Computed values

| Formula | Symmetry | System | Method | Remark | Result | measured |
|---|---|---|---|---|---|---|
| cubic SrTiO3 | Pm-3m | +1.5% biaxial strain in the (001) plane | GW (G0W0 from LDA) | - | theoretical minimum vertical band gap 3.661 eV | unstrained SrTiO3 (Pm-3m): smallest direct gap = 3.85 eV (spectroscopic ellipsometry at room temperature) |
| alpha-MoB2 | P6/mmm | - | PET-MAD-S 1.6 (machine-learned potential) | - | E_form -0.28 eV/atom | formation enthalpy = -96.3 kJ/mol, or -0.333 eV/atom (hexagonal, 298 K) |
| CuAu-ordered Al₀.₅Ga₀.₅As | P4̄m2 | - | PBEsol | - | volume per atom 22.8 A^3/atom | - |
| ZnNiPCl | I4̄m2 | at 6 GPa | PBE | - | mean density of states in a window of roughly ±0.2 eV centred on EF 0.536 states/eV per atom | - |
| TiTaO4 | P-421m | -2.25% biaxial strain in the (001) plane | AM05 | - | total magnetic moment per atom 0.16 μB per atom | - |
| CaCd₂ZnO₄ | P1 | - | PBE | - | total energy minus that of the Pm configuration in which 46% of pairs are unlike 3.708 meV per atom | - |
| PtSe2 | - | sheet | MS2 | - | lowest optical-branch frequency at the BZ center (negative for an imaginary mode) 182.7 cm^-1 | - |
| L10 AgAu | P4/mmm | +2% uniaxial strain along [100] | r²SCAN | - | volume per atom 17.5 A^3/atom | - |
| ordered In₀.₅Al₀.₅GaO₃ | Cm | ε = +3.6% along [100], all other strain components zero | SevenNet-l3i5 (machine-learned potential) | - | total energy per atom referenced to zero strain 9.159 meV per atom; tension-positive uniaxial stress 6.838 GPa | - |
| wurtzite InAs | - | - | PBEsol | doubtful | elastic modulus C44 20.69 GPa; ν (Hill average) 0.308; empirically predicted hardness HV 3.695 GPa; longitudinal wave speed cL in a polycrystal 3.974 km/s; S-wave velocity of the polycrystalline material 2.094 km/s; Debye temperature ΘD from the average sound velocity 228.9 K | InAs (F-43m): Poisson's ratio = 0.282 (isotropic average of measured elastic constants), microindentation hardness = 380 kgf/mm², longitudinal speed of sound = 4.2 km/s, transverse speed of sound = 2.35 km/s; InAs (sphalerite, F-43m): Debye temperature = 249 K (0 K) |
| ordered In₀.₈₇₅Al₀.₁₂₅N | Pm | +0.5% biaxial strain parallel to (001) | r²SCAN | - | volume per atom 15.0 A^3/atom | - |
| Sn2STe | - | sheet, +2% biaxial strain in its plane | PET-OMat-S (machine-learned potential) | - | total energy per atom referenced to zero strain 7.616 meV per atom; mean in-plane stress (σxx + σyy)/2 (negative in compression) 1.192 N/m | - |